Computed values

PET-OMAD-S (machine-learned potential) gives the titanium gallium germanide Ti2GaGe3 (Amm2, No. 38) (+0.8% biaxial strain in the (001) plane) a lowest zone-center optical phonon frequency (negative if imaginary) of 95.64 cm⁻¹. r²SCAN+D3(BJ)-ATM predicts that NbTe2Br2 (P-1, No. 2) has a harmonic average of the effective mass of holes over crystal directions of 1.553 m₀. DFT-PBEsol predicts that TiTlAuAg2Te4 (P-42m, No. 111) has a stiffness matrix element C44 of -0.35 GPa. DFT-HSE06 gives the Ta-Ru compound Ta5Ru (Cmmm, No. 65) (+3% uniaxial strain along [100]) a calculated VBM–CBM gap of 0.00 eV. DFT-PBEsol gives ordered Ba0.8Ca0.2Se (R-3m, No. 166) (+2.25% shear strain between [0001] and [1-100]) (remark: without LO-TO splitting) a highest-frequency Γ mode without LO–TO splitting of 214 cm⁻¹. DFT-HSE06 predicts that the calcium lead sulfide Ca3PbS4 (P4/mmm, No. 123) (at 4 GPa) has a calculated VBM–CBM gap of 1.59 eV. HSE12s gives the sodium strontium tin telluride Na2SrSnTe4 (I-42m, No. 121) a calculated VBM–CBM gap of 1.16 eV. MS-B86bl gives scheelite scandium vanadate (-1.5% biaxial strain in the (001) plane) a calculated minimum direct energy gap of 2.647 eV. When unstrained ScVO4 (I41/amd) is measured, the optical gap is 3.49 eV (77 K, lowest band of the luminescence excitation spectrum). DFT-HSE06 predicts that KNbO3 (potassium niobium oxide) (P4mm, No. 99) (+1% uniaxial strain along [001]) has a mean atomic volume of 13.1 Å3/atom. In the lab, unstrained KNbO3 (P4mm) shows a volume of 12.98 Å³/atom (diffraction). DFT-HSE06 predicts that HgAl2Se2Te2 (C2) has a calculated minimum direct energy gap of 1.931 eV. DFT-PBEsol gives the rubidium zinc phosphide RbZnP (P63/mmc, No. 194) a mean atomic volume of 25.4 Å3/atom. DFT-r2SCAN predicts that ordered ZnS0.8Te0.2 (R3m, No. 160) has a cell length a of 3.913 Å, a c of 48.07 Å, a mass per unit volume of 4.553 g/cm3 and an average nearest-neighbour interatomic distance of 2.357 Å. DFT-PBEsol predicts that HfTaCN (Pmma) has an electrical resistivity at 300 K of 25.9 μΩ-cm. DFT-PBEsol gives MgCuIn (F-43m) a θ_D from the mean sound velocity of 268.5 K. DFT-PBEsol gives BaPt2Zn2 (I4/mmm) a lowest zone-center optical phonon frequency (negative if imaginary) of 60.35 cm⁻¹. optB88-vdW gives Pd2SiGeS6 (Cm) a calculated VBM–CBM gap of 1.01 eV. LAK gives GaCuSiO4 (Imma, No. 74) (on the lattice of CuInSiO4) (remark: doubtful: the gap is so narrow that the bands may be crossed or inverted) a calculated VBM–CBM gap of 0.12 eV. DFT-HSE06 predicts that ordered Sr0.75Ba0.25O (Pm-3m, No. 221) has a mass per unit volume of 5.286 g/cm3, an average nearest-neighbour interatomic distance of 2.632 Å, a cell length a of 5.264 Å and an average Ba-site bond length (6 nearest neighbors) of 2.632 Å. optB86b-vdW gives the Cu-Ga-Zn compound CuGaZn (P4/nmm, No. 129) (on the lattice of CuGaAl) a calculated VBM–CBM gap of 0.00 eV. DFT-PBEsol predicts that the titanium tin indium oxide Ti5SnIn2O2 (I4/mmm, No. 139) has a mean atomic volume of 15.6 Å3/atom. PET-MAD-S 1.6 (machine-learned potential) gives ordered In0.8Al0.2P (Imm2, No. 44) a lowest zone-center optical phonon frequency (negative if imaginary) of 56.21 cm⁻¹, a lattice thermal conductivity (κ_xx + κ_yy + κ_zz)/3 at 300 K of 24.95 W/mK and an isotropic average of the lattice thermal conductivity tensor at 300 K in the absence of isotopic disorder of 25.03 W/mK. DFT-r2SCAN predicts that LiIBr2 (P63/mmc) (remark: without LO-TO splitting) has a highest-frequency Γ mode without LO–TO splitting of 257 cm⁻¹. RS-DDH predicts that MgCa2N6C6O6 (R-3, No. 148) has a calculated VBM–CBM gap of 6.98 eV. vdW-DF-cx predicts that TiO (titanium monoxide) (P-6m2, No. 187) has a calculated VBM–CBM gap of 0.00 eV.